Simulation summary

Q: What does r²SCAN+rVV10 give for an orthorhombic CuGaSeS(110) slab (space group I212121)?
A: The semilocal electron affinity χ = E_vac − E_C is 4.29 eV and the semilocal ionization energy is 5.23 eV.

Q: What does a hydrogen-like model (on r²SCAN+rVV10's band mass) give for an As_Te center in monoclinic Ga2Te3 (space group Cc) (remark: a hydrogen-like estimate)?
A: The acceptor ionisation energy (E_A − E_V) is 0.03 eV and the depth ΔE of the deepest defect level from the closer of E_c and E_v is 0.03 eV.

Task: estimate the r²SCAN+U result for a rhombohedral Y3VO6(21-31) slab (space group R-3).
Answer: energy of adsorption E_ad of H bound to an anion -0.62 eV

Task: estimate the DFT-r2SCAN result for tetragonal La4Sn2O (space group I4/mmm).
Answer: average volume per atom 30.1 Å3/atom

Q: What does DFT-r2SCAN give for Li2ThN2 (space group P-3m1)?
A: The B_0 is 120 GPa.

Q: What does DFT-r2SCAN give for hexagonal MgNi3B2 (space group P6422)?
A: The elongation of the equilibrium crystal shape is 1.17, the Wulff shape flatness is 1, the dominant facet family's share of the equilibrium crystal shape (ECS) area is 40 %, the ⟨γ⟩_Wulff is 2.253 J m-2, the E_f of a 5 nm nanoparticle is -0.220 eV per atom and the sphericity (Wulff construction) is 0.96.

Q: What does DFT-PBEsol give for tetragonal Ti3Ge2 (space group P4/mbm)?
A: The B_0 is 144 GPa.

Q: What does DFT-r2SCAN give for rhombohedral NaGdO2 (space group R-3m)?
A: The average volume per atom is 14.3 Å3/atom.
Experimentally, NaGdO2 (I41/amd) has a volume of 14.28 Å³/atom (diffraction).